Formula & Symmetry & System & Method & Volume [Å3/atom] & lab value \\
\hline
ordered Zr₀.₅Ti₀.₅N & P6̄m2, hexagonal & - & MACE-MPA-0 (machine-learned potential) & 10.8 & - \\
zinc-blende boron nitride & - & under biaxial strain of +2% in the (110) plane & PBEsol & 6.1 & unstrained BN (F-43m): volume 5.91 Å³/atom (diffraction) \\
RuCoSi2 & P4/mmm & - & PBEsol & 11.4 & - \\
AgAu & P3m1, trigonal & - & r²SCAN & 17.4 & - \\
wurtzite cadmium(II) telluride & - & - & PET-OMat-S (machine-learned potential) & 36.4 & CdTe (F-43m): volume 34.01 Å³/atom (diffraction) \\
GaAl₂As₃ & I4̄m2, tetragonal & - & PET-OMAD-S+D3(BJ) (machine-learned potential) & 22.2 & - \\
Y2B & R-3m & - & PBEsol & 24.2 & - \\
zinc-blende boron monophosphide & - & uniaxially strained by -2.4% along [111] & PBE & 11.6 & unstrained BP (F-43m): volume 11.77 Å³/atom (diffraction) \\
rock-salt scandium monobismuthide & Fm3̄m, cubic & - & PBEsol & 26.2 & - \\
LaIrSi₃ & I4mm, tetragonal & under biaxial strain of +1% in the (001) plane & PBE & 18.5 & unstrained LaIrSi3 (I4mm): volume 17.99 Å³/atom (diffraction) \\
C40 vanadium disilicide & P6₂22, hexagonal & - & LDA & 12.2 & volume 12.82 Å³/atom (diffraction) \\
RhIn3 & Pm-3m & - & r²SCAN & 19.7 & - \\
alpha-Zr & P63/mmc & at 6 GPa & PET-OMAD-S (machine-learned potential) & 21.1 & Zr (P63/mmc) at ambient pressure: volume 23.28 Å³/atom (diffraction) \\
MgSb₂ & I4/mcm, tetragonal & - & LDA & 24.2 & - \\
perovskite potassium metatantalate & - & - & PBEsol & 12.7 & volume 12.69 Å³/atom (298 K, diffraction) \\
fluorite-type AuIn₂ & - & uniaxially strained by -0.5% along [001] & PBEsol & 23.3 & unstrained AuIn2 (Fm-3m): volume 22.91 Å³/atom (diffraction) \\